[GGA-PBE] trigonal Al2 As1 Ga1 Sb2 (P3m1), biaxially strained by -2.25% in the (0001) plane, cell otherwise fixed: average nearest-neighbor distance = 2.551 Å, smallest first-neighbour distance of arsenic = 2.474 Å, longest As–X distance (X = first-shell neighbor) = 2.531 Å
[GGA-PBE] hexagonal As1 Ir6 P3 Sc1 (P-6): cell volume per atom = 15.2 Å3/atom
[GGA-PBE] K2SeBr6 (Fm-3m), +2% uniaxial strain along [111] (remark: doubtful): hole effective mass (harmonic mean over directions) = 1.176 mₑ
[r²SCAN] orthorhombic C1 N2 Nb2 Ta1 (Imm2), -3% (001) biaxial strain: cell volume per atom = 10.6 Å3/atom
[GFN1-xTB (tight binding)] monoclinic C3 Ge13 (Cm) (remark: doubtful: it relaxed to a cell whose proportions differ from the given one's by over 8%): softest optical mode frequency at q = 0 (negative if unstable) = 47.22 1/cm
[SCAN] Li2Au (R3m) (remark: doubtful: it includes the strain energy of another functional's geometry): formation enthalpy = -0.30 eV/atom
[GGA-PBEsol] trigonal C1 Nb1 Ta1 (P3m1), +4.5% (10-10) biaxial strain: strain energy E_s = 70.67 meV atom⁻¹, mean in-plane normal stress in the tension-positive convention = 17.54 GPa
[revTPSS] tetragonal Co2 Fe1 Ni1 (P4/mmm), -0.5% (100) biaxial strain: DOS within ~0.2 eV of E_F = 0.811 states/eV per atom, mean magnitude of the group velocity on the Fermi surface = 3.420 10⁵ m/s, near-E_F spin polarization = -62.53 %, largest local spin magnetic moment μ_spin = 2.644 Bohr magnetons
[r²SCAN] rhombohedral Bi2 O6 Pb1 Ti1 (R32), external pressure of 6 GPa: a-axis length = 5.999 Å, unit cell dimension c = 14.72 Å, ρ_calc = 8.354 g/cm^3, average nearest-neighbor distance = 2.055 Å
[r2SCAN+D3(BJ)] tetragonal bismuth (P4/nmm) (remark: doubtful): DOS within ~0.2 eV of E_F = 0.546 states/eV per atom, mean magnitude of the group velocity on the Fermi surface = 14.17 10⁵ m/s, energy per atom referenced to the C2/m structure = -11.89 meV atom⁻¹
[GGA-PBEsol] tetragonal barium aluminum tantalate (P4/mmm), -2% (001) biaxial strain: softest optical mode frequency at q = 0 (negative if unstable) = 107.6 1/cm, mean high-frequency relative permittivity = 4.962
[PBE0@PBE] monoclinic Ge1 N8 Si2 Sn3 (Pm), +1.5% (001) biaxial strain: calculated smallest direct gap = 3.198 eV
[PET-MAD-S 1.6 (machine-learned potential)] rhombohedral Al1 Mo1 N2 (R-3m): cell volume per atom = 9.0 Å3/atom
[rev-vdW-DF2] hexagonal-diamond germanium, +3% axial strain in the [11-20] direction: calculated bandgap energy = 0.00 eV
[GGA-PBE] Ag6STeI2 (C2), -1.5% uniaxial strain along [001]: longest Ag–X distance (X = first-shell neighbor) = 3.041 Å, strain averaged over the two transverse directions = 0.715 %
[GGA-PBE] Hf2 Se6 Zr1, two-dimensional (2D) nanosheet, +1.5% in-plane biaxial strain: calculated bandgap energy = 0.62 eV
[GGA-PBE] L12 TiPt3 (Pm-3m): formation enthalpy = -0.84 eV/atom
[r²SCAN] Pb2HfTiO6 (P4mm): calculated smallest direct gap = 2.483 eV
[GGA-PBE] Ga3As2Sb (Cm), +0.8% uniaxial strain along [001]: cell volume per atom = 26.1 Å3/atom
[rev-vdW-DF2] GeBi4Te7 (P-3m1), +2.25% shear strain between [1-100] and [0001]: average nearest-neighbor distance = 3.069 Å, smallest first-neighbour distance of germanium = 3.005 Å, longest Ge–X distance (X = first-shell neighbor) = 3.032 Å
[PBE+D3(BJ)] cubic lithium metal (Im-3m), bcc starting configuration: cell volume per atom = 19.0 Å3/atom [measured: volume = 21.63 Å³/atom (293 K, diffraction)]
[GFN1-xTB (tight binding)] triclinic Ge5 Si10 Sn1 (P1): cell volume per atom = 23.2 Å3/atom
[r2SCAN+D3(BJ)] trigonal Pt5 S1 Se6 Te3 (P3m1), -1% (0001) biaxial strain: cell volume per atom = 22.1 Å3/atom
[MACE-MPA-0+D3(BJ) (machine-learned potential)] La2Ag2Zr3O10 (I4/mmm) (remark: without LO-TO splitting): ω_max(Γ) = 776 1/cm
[HSE06] CdS (P63mc): calculated bandgap energy = 2.24 eV [measured: CdS (phase not stated): band gap = 2.4 eV (bulk crystal)]
[LDA] cubic Pd1 Pt1 Si1 (F-43m), -3% axial strain in the [001] direction: DOS within ~0.2 eV of E_F = 0.386 states/eV per atom, mean magnitude of the group velocity on the Fermi surface = 7.471 10⁵ m/s, strain energy E_s = 3.481 meV atom⁻¹, uniaxial stress σ (positive in tension) = -4.927 GPa
[GGA-PBEsol] orthorhombic rubidium niobate (Amm2), lattice parameters set to KNbO3 values (remark: without LO-TO splitting): ω_max(Γ) = 561 1/cm
[HSE06@PBE] monoclinic Ge1 N2 O1 Si1 (Cc), -2% axial strain in the [100] direction: calculated bandgap energy = 5.35 eV
[GGA-PBEsol] Mo1 O6 W1, two-dimensional (2D) nanosheet, uniaxially strained in-plane by +2%, normal to a shortest lattice vector, remaining dimensions unchanged: electron band mass = 0.68 mₑ
[GGA-PBEsol] monoclinic Ba2 Hf1 O12 Sc4 Zr1 (Pm), external pressure of 8 GPa: calculated smallest direct gap = 3.655 eV
[LDA+U] H2Sb2TiO6 (P-3m1), on the lattice of H2Sb2ZrO6: hole effective mass (harmonic mean over directions) = 2.441 mₑ
[r2SCAN+rVV10] trigonal As1 Ga2 Sb1 (P3m1): calculated bandgap energy = 0.00 eV [measured: GaAs0.5Sb0.5 (alloy, F-43m): band gap = 0.81 eV]